Formula & Symmetry & System & observed & Theory & Remark & Result \\
\hline
Mg3VNi4 & R-3m & - & - & RPA@r²SCAN & - & formation energy -0.09 eV per atom \\
FeScSrBaO6 & F-43m & - & - & TM & - & formation energy -2.64 eV per atom \\
Cs2ThCl6 & Fm-3m & - & - & PBEsol & - & calculated band gap 4.98 eV \\
thiourea (CH4N2S) & Pnma & at 1.5 GPa & CH4N2S (Pnma) at ambient pressure: volume = 11.27 Å³/atom (diffraction) & r²SCAN+D4 & - & atomic volume 9.6 Å³ per atom \\
Ga2Ag2STe3 & P1 & - & - & r2SCAN & - & atomic volume 28.1 Å³ per atom \\
V2Ba3O3S4 & P63 & - & - & PBEsol & - & formation energy -2.19 eV per atom \\
Ir8Fe3 & C2/m & - & - & PBEsol & - & B0 298 GPa \\
high-temperature tetragonal NiLa2O4 & - & - & - & BEEF-vdW & not the ground state & magnetic moment per atom 0.18 μB per atom \\
UPtGe & P-62m & - & - & PET-OMat-S (machine-learned potential) & - & B0 118 GPa \\
VAg6In & P4/mmm & - & - & HSE06 & not the ground state & calculated band gap 0.00 eV \\
FeNi2Pd4Co & P4mm & - & - & MACE-MPA-0 (machine-learned potential) & - & lowest optical-branch frequency at the BZ center (negative for an imaginary mode) 67.19 cm-1 \\
Pt5S3Se6Te & P3m1 & - & - & HSE06+D3(BJ) & doubtful: it includes the strain energy of another functional's geometry & formation energy -0.44 eV per atom \\
CsCl-type CoTi & - & - & bulk modulus = 154 GPa & r2SCAN & - & B0 161 GPa \\
Mg2Ge5ZnO8 & P4mm & - & - & rev-vdW-DF2 & - & crystal density 4.420 g/cm³; avg. NN distance rNN 2.048 angstrom; a 3.786 angstrom; lattice parameter c 15.86 angstrom; mean bond length between the Ge site and its 4 nearest neighbours 2.130 angstrom \\
Al2NiCo2 & R3m & - & - & PBEsol & - & elastic constant C13 91.77 GPa; elastic constant C33 345.1 GPa; elastic constant C44 77.94 GPa; highest spin magnetic moment among all atomic sites 0.954 Bohr magnetons; Hill-averaged Poisson ratio 0.312; longitudinal wave speed cL in a polycrystal 6.532 km/s \\
FeO & P63mc & on the lattice of CoO & - & PBEsol & - & spin polarization around the Fermi energy -26.03 % \\
Pd2TiZr & P4/mmm & -1% biaxial strain in the (001) plane & - & r2SCAN & - & a 3.070 angstrom; lattice parameter c 7.154 angstrom; crystal density 8.664 g/cm³; avg. NN distance rNN 2.737 angstrom; distance from zirconium to the closest atom in its first coordination shell 2.987 angstrom; longest Zr–neighbour distance in the first coordination sphere 3.070 angstrom \\
ZrHfPb2O6 & P4/mmm & on the lattice of Pb2HfTiO6 & - & r2SCAN & - & avg. NN distance rNN 2.177 angstrom; mean bond length between the Zr site and its 6 nearest neighbours 2.022 angstrom \\
SrBaCl4 & P4/mmm & - & - & GAM & - & B0 33 GPa \\
PuB12 & Fm-3m & +1% uniaxial strain along [001] & - & PBEsol & - & calculated band gap 0.00 eV \\
Pb2CoLa & Cmcm & - & - & r2SCAN & - & calculated band gap 0.00 eV \\
AgCuSbO3 & Pc & - & - & r2SCAN & - & Hill-averaged shear modulus GH 23.54 GPa; Young's modulus (Voigt–Reuss–Hill average) 64.43 GPa; Hill-averaged Poisson ratio 0.368; longitudinal wave speed cL in a polycrystal 4.014 km/s; polycrystalline transverse sound velocity 1.832 km/s \\
V2HfN & P4/nmm & - & - & OFR2 & - & formation energy -1.01 eV per atom \\
alpha-SnWO4 & - & +2.4% shear strain between [010] and [001] & - & r2SCAN & - & electron band mass 2.62 m₀ \\